DFT results

Crystal & Space group & Case & Functional & Volume [Å³/atom] & measured \\
\hline
Ti$_{6}$RuRh & I4/mmm, tetragonal & - & PBEsol & 15.3 & - \\
C$_{18}$H$_{12}$N$_{2}$Se$_{2}$ & C2, monoclinic & - & r²SCAN+D3(BJ) & 10.9 & - \\
AgPbI3 & Cmcm & - & MACE-MPA-0 (machine-learned potential) & 37.6 & - \\
Y2FeAu & P4/mmm & -0.75% biaxial strain in the (001) plane & PBEsol & 20.1 & - \\
C$_{22}$F$_{14}$ & C2/m, monoclinic & - & rVV10 & 12.2 & volume = 12.50 Å³/atom (diffraction) \\
HfGeO$_{4}$ & P-4m2, tetragonal & - & r2SCAN & 10.5 & HfGeO4 (I41/a): volume = 10.34 Å³/atom (diffraction) \\
SrGa$_{2}$ & P6/mmm, hexagonal & - & LAK & 26.6 & - \\
TiPt$_{2}$Al$_{5}$ & I4/mmm, tetragonal & under uniaxial strain of +2.4% in the [100] direction & r2SCAN & 15.3 & - \\
V$_{10}$NbW & P2/m, monoclinic & - & r2SCAN & 13.9 & - \\
NaPbLaBr$_{6}$ & P3, trigonal & - & HSE06 & 29.3 & - \\
Sc5PSe4 & I4/m & +0.8% uniaxial strain along [100] & MACE-MPA-0 (machine-learned potential) & 20.3 & - \\
GaIn$_{4}$AsSb$_{4}$ & R3m, rhombohedral & under uniaxial strain of +1% in the [0001] direction & PET-OMAD-S (machine-learned potential) & 32.4 & - \\
Bi$_{2}$Si$_{3}$O$_{9}$ & P6$_{3}$/m, hexagonal & +1.5% isotropic strain within the (10-10) plane & r2SCAN & 14.1 & - \\
Sc$_{3}$CoIn$_{3}$Ge$_{2}$ & P-62m, hexagonal & - & PBEsol & 18.7 & - \\
Co21NiPt2 & Immm & - & r2SCAN & 11.3 & - \\
Sn$_{3}$As$_{4}$ & P-43m, cubic & - & PBEsol+D3 & 26.4 & - \\
GaAlBSb$_{3}$ & Cc, monoclinic & P1 ordering, 71% unlike pairs & r2SCAN & 25.0 & - \\
Al$_{7}$P$_{6}$Sb & Cm, monoclinic & under uniaxial strain of +0.75% in the [010] direction & GFN1-xTB (tight binding) & 21.9 & - \\
RbKH$_{2}$S$_{2}$O$_{6}$ & P1, triclinic & - & PET-OMAD-S (machine-learned potential) & 14.4 & - \\
TiVSn$_{2}$S$_{8}$ & P2/m, monoclinic & +1% isotropic strain within the (001) plane & rev-vdW-DF2 & 20.9 & - \\
Re2GaC & P63/mmc & at 5 GPa & r2SCAN & 12.3 & - \\
NaLi$_{3}$Au$_{4}$Br$_{8}$ & R-3m, rhombohedral & -1.2% isotropic strain within the (0001) plane & PET-MAD-S 1.6 (machine-learned potential) & 27.4 & - \\
In$_{2}$PBi & I-42d, tetragonal & - & PET-OMAD-S (machine-learned potential) & 30.8 & - \\
Mo$_{5}$Ru$_{3}$Ni$_{2}$ & Cm, monoclinic & at a pressure of 10 GPa & HSE06 & 13.3 & - \\